Calculated properties

Compound	Symmetry	System	Functional	Remark	Result	observed
Cs$_2$Ge$_2$Cl$_3$Br$_3$	Cm, #8	under an applied pressure of 1 GPa	r2SCAN+D3(BJ)	-	hole mass (harmonic mean over directions) 0.060 m_e	-
TiZrSn$_2$O$_6$	P4mm, #99	-	SevenNet-l3i5 (machine-learned potential)	without LO-TO splitting	highest zone-center phonon 780 cm⁻¹	-
Sn$_2$LuKO$_6$	P4/mmm, #123	-	PBEsol	-	volume 12.9 Å³ per atom	-
MoSSe	P-6m2	-	LDA	doubtful	electron effective mass 0.63 electron masses	-
Pd$_4$GeSi	P$\bar{6}$m2, #187	-	AM05	-	theoretical band gap 0.00 eV	-
NiCo$_2$Fe	P3m1, #156	constrained to the IrCo$_2$Ni lattice	PBE	-	magnetic moment 1.67 μB per atom	-
trizinc diarsenide	Pn$\bar{3}$m, #224	-	PBEsol	-	volume 19.9 Å³ per atom	volume 19.61 Å³/atom (diffraction)
ilmenite CdSnO3	R-3	on the lattice of CaSnO3	RPBE	doubtful	hole mass (harmonic mean over directions) 2.645 m_e	-
FeCuOTe	P4/nmm, #129	-	rev-vdW-DF2	-	density 6.080 g/cm³; mean distance to the nearest neighbour 2.287 Å; lattice constant a 3.879 Å; lattice constant c 9.547 Å; mean distance from the Te site to its 4 nearest neighbours 2.622 Å	-
manganous iodide	C2/m, #12	uniaxial strain ε = +1.2% along [010]	rev-vdW-DF2	doubtful	electron effective mass 1.43 electron masses	-
Zn4HfSiO8	I-4	-	PBEsol	doubtful	hole mass (harmonic mean over directions) 3.675 m_e	-
VTaLiNaO$_6$	R3, #146	-	LDA	-	volume 10.2 Å³ per atom	-
GeSn3C4	R3m	-	PBEsol	-	volume 15.3 Å³ per atom	-
ZrHf$_2$S$_2$Se$_4$	-	ultrathin sheet	r2SCAN+rVV10	doubtful	electron effective mass 0.44 electron masses	-
In$_2$Ag	Fm$\bar{3}$m, #225	-	r2SCAN	without LO-TO splitting	highest zone-center phonon 129 cm⁻¹	-
Sn2S3Se	-	sheet	LDA	doubtful: it includes the strain energy of another functional's geometry	formation energy -0.42 eV per atom	-